BLYP predicts that MgGeN₂ (magnesium germanium nitride) in R3m has a lowest q = 0 optical phonon frequency ν_opt (minus sign if imaginary) of 155.0 cm⁻¹.
GGA-PBEsol predicts that HfZrO₄ (HZO) in Pmmn has an εs of 59.8. As measured, Hf0.5Zr0.5O2 (ferroelectric orthorhombic, Pca21) has a static permittivity of 40 (film, 10 nm, C-V measurement).
PBE+D3(BJ) predicts that NbW3S3Se5 in Pm (+3.6% biaxial strain in the (001) plane, other dimensions held) has a nearest-neighbor distance averaged over all atoms of 2.486 angstrom, a shortest Nb–neighbor distance in the first coordination shell of 2.457 angstrom and a longest Nb–neighbour distance in the first coordination sphere of 2.618 angstrom.
GGA-PBEsol gives Ta₃SbO₁₀ in P4mm (P = 3 GPa) a change in cell volume of -2.143 %.
rev-vdW-DF2 predicts that Sc₂Ge₂Te₅ in P3̄m1 (ε_biax = -0.8% in the (0001) plane) has an atomic volume of 28.2 Å^3/atom.
PET-OMat-S (machine-learned potential) predicts that CdMg3O4 in P3m1 has a second-order elastic constant C44 of 38.95 GPa, a Hill-averaged Poisson ratio of 0.333, a polycrystalline longitudinal sound velocity of 6.396 km s⁻¹, a shear sound speed (polycrystalline) of 3.204 km s⁻¹ and a Debye characteristic temperature from elastic data of 450.8 K.
GGA-PBE predicts that FeSbO₄ (iron antimonate) in F222 (ε_biax = +2.4% in the (100) plane) has an atomic volume of 13.3 Å^3/atom.
DFT-LDA predicts that CdCoTe2 in R3m (remark: not the ground state) has a DOS near EF (about ±0.2 eV) of 0.914 states/eV per atom, an average electron speed at the Fermi level of 3.184 10⁵ m/s, a spin polarization around the Fermi energy of -17.97 % and a max. atomic spin moment ms of 1.049 μB.
HSE06@PBE gives a 2D slab of GeBiSbTe₄ (biaxially strained in plane by +2%) (remark: doubtful: the k-points may have missed a band edge, or a crossing of bands) a calculated band gap Eg of 0.51 eV.
GGA-PBE predicts that Tl₆WO₆ in R3̄ has an E_form of -1.11 eV/atom.
rev-vdW-DF2 gives Pb₄C₃Ge in Amm2 a DOS near EF (about ±0.2 eV) of 0.185 states/eV per atom.
PET-MAD-S 1.6 (machine-learned potential) predicts that C54 niobium disilicide in Fddd has an atomic volume of 14.5 Å^3/atom. When NbSi2 (P6222) is measured, the volume is 14.60 Å³/atom (diffraction).
vdW-DF gives CdI2-type iron(II) bromide in P3̄m1 a DOS near EF (about ±0.2 eV) of 1.166 states/eV per atom, an average electron speed at the Fermi level of 1.001 10⁵ m/s, a spin polarization around the Fermi energy of -100 % and a max. atomic spin moment ms of 3.582 μB. Experiment gives it an ordered moment of 4.4 μB (hexagonal, for Fe, neutron diffraction).
GGA-PBEsol gives Ta₃NbO₁₀ in Pm an electron band mass of 0.54 mₑ.
GFN1-xTB (tight binding) predicts that Sn₂PbSi₅ in Cmm2 has a lowest q = 0 optical phonon frequency ν_opt (minus sign if imaginary) of 36.88 cm⁻¹.
r²SCAN predicts that Ag₄FeF₇ in F4̄3m has a magnetic moment of 0.00 Bohr magnetons per atom.